Simulation summary

When BrClH₄MnO₂ (Cm) (+1.5% uniaxial deformation along [010]) is calculated with DFT (PBE), the volume is 15.3 Å³ per atom. When NbO₈W₃ (P2/m) is calculated with DFT (PBE), the density of states within about 0.4 eV of the Fermi level is 0.365 states/eV per atom. When HfTi3O8 (Pmmm) is calculated with TPSS, the theoretical smallest direct gap is 2.120 eV. When B2 RuAl (Pm-3m) is calculated with r2SCAN meta-GGA (remark: without LO-TO splitting), the highest zone-center phonon is 325 cm⁻¹. We ran DFT (PBEsol) on AlGaS₆Sc₂ (R3) (+2% uniaxial deformation along [0001]) and found that its volume is 19.4 Å³ per atom. We ran MACE-MPA-0 (machine-learned potential) on CrO₄Si (Cmmm) (remark: without LO-TO splitting) and found that its highest zone-center phonon is 771 cm⁻¹. We ran PW91 on HfN₂V (P4/mmm) (lattice fixed to that of HfNbN₂) and found that its magnetic moment is 0.47 μB per atom. When SnGeSeTe (Pm) is calculated with DFT-LDA, the volume is 26.1 Å³ per atom. We ran revTPSS on O₄TiZr (P-4m2) and found that its volume is 10.6 Å³ per atom. We ran DFT (PBE) on WN (P63/mmc) and found that its volume is 10.2 Å³ per atom. Experimentally, WN (P-6m2) has a volume of 10.23 Å³/atom (diffraction). When V2MoRu (Fm-3m) (at 3 GPa) is calculated with WC, the lowest optical phonon at the zone centre (negative if imaginary) is 207.0 cm⁻¹. We ran LDA+SOC on W4SeTe7 (Pm) and found that its density of states within about 0.4 eV of the Fermi level is 0.303 states/eV per atom. We ran DFT (PBEsol) on a two-dimensional crystal of ClNZr (biaxially strained in plane by +1.2%) and found that its energy relative to the unstrained cell is 3.516 meV/atom and its mean in-plane stress, positive in tension is 2.047 N/m. We ran PBE+U on O₄SiTi (P-3m1) and found that its electron effective mass is 1.40 electron masses. We ran HSE06@PBE on AlInSb₂ (P3m1) (+1.5% uniaxial deformation along [11-20]) and found that its theoretical band gap is 0.90 eV. We ran GFN1-xTB (tight binding) on As₃In₄P (Pmm2) and found that its lowest optical phonon at the zone centre (negative if imaginary) is 12.59 cm⁻¹. When brucite-type H₂NiO₂ (biaxially strained by +1.5% in the (0001) plane, cell otherwise fixed) is calculated with LDA+U, the largest spin moment on one atom is 1.676 μB, the energy relative to the unstrained cell is 2.499 meV/atom and the mean in-plane stress, positive in tension is 4.225 GPa. Experiment gives unstrained H2NiO2 (beta, brucite type, P-3m1) an ordered moment of 2 μB (powder, for Ni, neutron diffraction). We ran HSE06@PBE on rock-salt CsCl (Fm-3m) and found that its theoretical band gap is 6.28 eV. Experimentally, CsCl (Pm-3m) has a band gap of 8.2 eV. We ran PET-OMat-S (machine-learned potential) on Au₃Se₂ (P-42₁m) (remark: without LO-TO splitting) and found that its highest zone-center phonon is 168 cm⁻¹. When rock-salt KBr (Fm-3m) is calculated with rSCAN, the electron effective mass is 0.38 electron masses. Experimentally, KBr (Fm-3m) has an electron mass of 0.71 m_e (rock salt, polaron mass). We ran DFT (PBEsol) on CoFeNiPt (Pmm2) and found that its density of states within about 0.2 eV of the Fermi level is 1.023 states/eV per atom, its mean Fermi velocity is 2.774 10⁵ m/s, its spin polarisation near the Fermi level is -60.31 % and its largest spin moment on one atom is 2.749 μB. When BiKO₂ (R-3m) (external pressure of 15 GPa) is calculated with DFT (PBE) (remark: without LO-TO splitting), the highest zone-center phonon is 451 cm⁻¹. When O₅SbTa (Pm) is calculated with PBE0@PBE, the theoretical band gap is 3.45 eV. We ran DFT-LDA on O₆PbSr₂Zr (P4/mmm) and found that its formation energy is -2.85 eV per atom.